{"compound": "rhombohedral Hg6MgTe7", "space_group": "R3m", "method": "AM05", "volume [Å³ per atom]": 35.1}
{"compound": "rhombohedral NiCoGe2Si2", "space_group": "R3m", "system": "ε_biax = +1% in the (0001) plane", "method": "GGA-PBEsol", "volume [Å³ per atom]": 13.9}
{"compound": "tetragonal SnIn2Cu5", "space_group": "I4/mmm", "method": "r²SCAN", "volume [Å³ per atom]": 15.6}
{"compound": "L10 CoPt", "space_group": "P4/mmm", "experiment": "volume 13.34 Å³/atom (diffraction)", "method": "LDA", "volume [Å³ per atom]": 12.6}
{"compound": "hexagonal K2Cs4SbP", "space_group": "P-6m2", "system": "+2% strain applied along the [0001] axis", "method": "PET-OMAD-S+D3(BJ) (machine-learned potential)", "volume [Å³ per atom]": 41.1}
{"compound": "CaTe", "space_group": "Pm-3m", "experiment": "CaTe (Fm-3m): volume 31.93 Å³/atom (diffraction)", "method": "SCAN", "volume [Å³ per atom]": 30.0}
{"compound": "rhombohedral TaRuNi2O6", "space_group": "R3", "method": "GGA-PBEsol", "volume [Å³ per atom]": 10.2}
{"compound": "Sn2Ge5Se7", "space_group": "R-3m", "method": "MACE-MPA-0 (machine-learned potential)", "volume [Å³ per atom]": 24.0}
{"compound": "rhombohedral TiSi4C5", "space_group": "R3m", "system": "-1% strain applied along the [1-100] axis", "method": "r²SCAN", "volume [Å³ per atom]": 10.8}
{"compound": "trigonal Sn2Ag2YCa", "space_group": "P-3m1", "method": "HSE", "volume [Å³ per atom]": 24.7}
{"compound": "AlSiO3", "space_group": "P-31m", "method": "GGA-PBEsol", "volume [Å³ per atom]": 10.8}
{"compound": "orthorhombic MoTaN2", "space_group": "Pmm2", "system": "ordered Pmm2 structure with 50% unlike-atom pairs", "method": "GGA-PBEsol", "volume [Å³ per atom]": 10.3}
{"compound": "orthorhombic NbHf3C3N", "space_group": "Amm2", "method": "BEEF-vdW", "volume [Å³ per atom]": 12.0}
{"compound": "trigonal Hg4Cd2Se3Te3", "space_group": "P3m1", "method": "MS-B86bl", "volume [Å³ per atom]": 32.6}
{"compound": "monoclinic TiMg8Si3S16", "space_group": "Pm", "method": "MACE-MPA-0+D3(BJ) (machine-learned potential)", "volume [Å³ per atom]": 19.5}
{"compound": "monoclinic CuNiCo2", "space_group": "P21/m", "system": "+1.5% strain applied along the [100] axis", "method": "GGA-PBEsol", "volume [Å³ per atom]": 10.7}